Computed values

crystal & symmetry & system & method & remark & result & measured \\
\hline
normal spinel Al$_{2}$MgO$_{4}$ & - & temperature: 300 & DFT (PBEsol) & - & c-axis lattice thermal conductivity at room temperature (BTE, PBEsol) 33.19 W/m·K & thermal conductivity 15.1 W/(m K) (spinel, ceramic) \\
Ge5As2Te8 & P-3m1 & (0001) surface & r2SCAN+rVV10 & - & E$_{surf}$ 0.2 J/m^2 & - \\
GeSe & Cmcm & - & r2SCAN+D4 & without scattering by electrons & lattice thermal conductivity along the a axis at room temperature from the Boltzmann transport equation with r2SCAN 9.14 W/m·K; r2SCAN lattice thermal conductivity κ$_{L}$ in the b direction at room temperature from the phonon Boltzmann equation 0.79 W/m·K; c-axis κ$_{lat}$ at room temperature from first-principles Boltzmann transport (r²SCAN) 6.70 W/m·K; mean κ$_{lat}$ at room temperature with no phonon–isotope scattering (r2SCAN phonon BTE) 5.74 W/m·K; largest principal value of the r2SCAN BTE lattice thermal conductivity tensor at room temperature 9.14 W/m·K & GeSe (Pnma): thermal conductivity 2.5 W/(m K) (300 K), thermal conductivity 2.2 W/(m K) (polycrystal, 300 K) \\
Bi$_{3}$GdO$_{4}$Cl$_{4}$ & P4mm & temperature: 300 & r2SCAN+U+rVV10 & - & four-phonon contribution to the total scattering rate of heat-carrying phonons at room temperature (BTE, r2SCAN+U) 6.7 %; r2SCAN+U BTE phonon MFP at 50% thermal conductivity accumulation at room temperature 13.4 nm & - \\
BeZnTe$_{2}$ & I$\bar{4}$2d & temperature: 300 & r2SCAN meta-GGA & - & c-axis κ$_{lat}$ at room temperature from first-principles Boltzmann transport (r²SCAN) 15.02 W/m·K & - \\
AlScO$_{3}$ perovskite & - & - & Boltzmann equation in r2SCAN & - & fractional contribution of intermode tunnelling to κ$_{ph}$ at room temperature from the phonon Boltzmann equation in r2SCAN 5.52 %; max-to-min anisotropy ratio of the phonon thermal conductivity at room temperature from r²SCAN BTE calculations 1.16; lattice thermal conductivity along the least conductive direction at room temperature (BTE, r2SCAN) 10.87 W/m·K; mean relative phonon linewidth at room temperature (r2SCAN) 1.2 %; isotropic average of the lattice thermal conductivity tensor at room temperature (Boltzmann transport, r2SCAN meta-GGA) 11.74 W/m·K & - \\
ordered Mg$_{0.5}$Zn$_{0.5}$S & Pna2$_{1}$ & temperature: 300 & Boltzmann equation in the hybrid HSE06 & - & orientationally averaged κ$_{ph}$ at room temperature from the BTE with HSE06 force constants 12.61 W/m·K; smallest eigenvalue of κ$_{lat}$ (HSE06, phonon BTE, T = 300 K) 11.76 W/m·K; ratio of largest to smallest principal lattice thermal conductivity at room temperature from the phonon Boltzmann equation at the HSE06 level 1.16; mean relative phonon linewidth at room temperature (BTE, HSE06) 1.00 %; ratio of coherences' conductivity κ$_{C}$ to total lattice thermal conductivity at room temperature (Boltzmann equation, HSE06) 1.00 % & - \\
Zr$_{2}$Si & I4/mcm & - & DFT (PBEsol) & - & incompressibility 135 GPa & - \\
Ga$_{2}$InN$_{3}$ & Cmc2$_{1}$ & - & r2SCAN meta-GGA & - & Debye sound velocity 4.15 km/s; longitudinal sound velocity along the fastest direction 7.06 km/s; min. single-crystal sound speed (all directions) 3.48 km/s; polycrystalline acoustic impedance 43.9 MRayl; κ$_{min}$ (Cahill, 300 K) 1.20 W/m·K & - \\
YMgSn & I4/mmm & - & r2SCAN meta-GGA & - & calculated band gap 0.0 eV & - \\
NiCa$_{2}$TeO$_{6}$ & P2$_{1}$/c & - & r2SCAN+U & - & incompressibility 151 GPa & - \\
double perovskite WMgSr$_{2}$O$_{6}$ & I4/m & - & r2SCAN meta-GGA & without LO-TO splitting & highest Γ-point phonon frequency 853 1/cm & highest zone-centre phonon 857 cm⁻¹ (powder, Raman) \\
Ba$_{2}$O & P4/nmm & - & r2SCAN meta-GGA & - & cell volume per atom 42 Å3/atom & - \\
FeWB(112) surface & Pnma & - & r2SCAN meta-GGA & - & work function Φ 4.7 eV & - \\
NiZr$_{3}$C(001) surface & Cmcm & without spin polarization & r2SCAN meta-GGA & - & E$_{surf}$ 2.1 J/m^2 & - \\
Pt$_{3}$YSi(110) surface & P4mm & - & r2SCAN meta-GGA & - & work function Φ 4.3 eV & - \\
Al$_{2}$GaN$_{3}$ & Cmc2$_{1}$ & - & HSE06 hybrid DFT & - & calculated band gap 4.8 eV & Al2GaN3 (alloy, P63mc): band gap 4.87 eV (film, optical transmittance and reflectance) \\
AlIn$_{2}$AsSe$_{3}$ & P1 & - & r2SCAN+rVV10 & - & incompressibility 40 GPa & - \\
B20 RuGe & P2$_{1}$3 & - & r2SCANh & - & calculated direct band gap 0.68 eV; crystallographic density D$_{x}$ 10.21 g cm⁻³; formation energy with respect to competing phases -20 meV/atom & band gap 0.15 eV (B20 cubic, ceramic, electrical resistivity) \\
Fe3B4 & Immm & (112) surface & r2SCAN meta-GGA & - & E$_{surf}$ 1.9 J/m^2 & - \\
Mg5SeS4 & I4/mmm & - & r2SCAN meta-GGA & - & net magnetic moment μ 0.0 μB per atom & - \\
La$_{4}$TlTe$_{3}$ & Pm$\bar{3}$m & - & r2SCAN+rVV10 & - & cell volume per atom 34 Å3/atom & - \\
Au$_{3}$Sr$_{2}$As & Imm2 & - & r2SCAN meta-GGA & - & cell volume per atom 25 Å3/atom & - \\
NbGaO$_{4}$ & C2/m & - & HSE06 hybrid DFT & - & calculated band gap 5.1 eV & - \\